Computed values

Calculations on PbMgSe$_{2}$ (P-6m2) with r²SCAN+rVV10 yield a calculated band gap of 0.0 eV.

Calculations on In$_{3}$B$_{3}$N$_{4}$P$_{2}$ (P3m1) with DFT-LDA yield a calculated band gap of 0.0 eV.

With DFT-LDA, we obtain for ZnPb$_{3}$ (P6$_{3}$/mmc) a DOS within ~0.2 eV of E$_{F}$ of 0.470 states/eV per atom.

Calculations on CoCu (P6$_{3}$/mmc) with BLYP yield a formation enthalpy of 0.1 eV per atom.

As measured, unstrained MoTe2 (2H, P63/mmc) has a band gap of 1.0 eV. With HSE06@PBE, we obtain for α-MoTe$_{2}$ (-1% biaxial strain parallel to (0001)) a calculated band gap of 1.1 eV.

Calculations on Sn$_{2}$AsI (Pmc2$_{1}$) ([001] axis strained uniaxially by -0.8%) with rev-vdW-DF2 yield a cell length a of 4.228 angstrom, a b of 4.960 angstrom, a c of 12.03 angstrom, a mass density of 5.783 g cm⁻³, a mean NN distance of 2.822 angstrom and a distance from arsenic to the closest atom in its first coordination shell of 2.648 angstrom.

With revTPSS, we obtain for Mn2NCl (P3m1) (spins ferromagnetic) a magnetization M of 0.9 μ_B/atom.

Calculations on ZrTi3O8 (P-4m2) (at 8 GPa) with DFT (PBE) yield a ΔV/V of -4.274 %.

Calculations on MnFe2 (Fmmm) (+0.8% biaxial strain in the (010) plane) with DFT (PBE) yield a V/N of 11 Å^3/atom.

Measurements on unstrained TaAs (non-centrosymmetric body-centred tetragonal, I41md) find a highest zone-centre phonon of 260.9 cm⁻¹ (single crystal, 300 K, polarized Raman scattering). With MACE-MPA-0 (machine-learned potential), we obtain for TaAs (I4$_{1}$md) (+1% biaxial strain parallel to (001)) (remark: without LO-TO splitting) an ω$_{max}$(Γ) of 249 cm^-1.

Calculations on Al2Sc3N5 (C2/m) with MACE-MPA-0 (machine-learned potential) yield a formation enthalpy of -1.6 eV per atom.

Calculations on PbFCl-type SrFBr with GW (G0W0@PBE) yield a calculated direct gap E$_{g}$,dir of 7.636 eV.

Calculations on SrFe2PbO6 (P4/mmm) with PET-OMat-S (machine-learned potential) yield a polycrystalline shear modulus in the Voigt-Reuss-Hill approximation of 76.66 GPa, a Young's modulus E in the Hill approximation of 191.7 GPa, a C$_{11}$ of 212.6 GPa, a C$_{12}$ of 84.55 GPa, a C$_{13}$ of 86.35 GPa and a C$_{33}$ of 211.8 GPa.

Calculations on TiAl$_{2}$ (Cmmm) ([010] axis strained uniaxially by -1%) with DFT (PBE) yield a lowest Γ-point phonon frequency excluding acoustic modes (imaginary reported as negative) of 216.6 cm^-1.

With DFT (PBEsol), we obtain for ordered CdTe$_{0.25}$Se$_{0.75}$ (P-43m) (remark: doubtful) a V/N of 30 Å^3/atom.

With DFT (PBE), we obtain for NbGeSb (P4/nmm) (+3% uniaxial strain along [110]) a calculated band gap of 0.0 eV.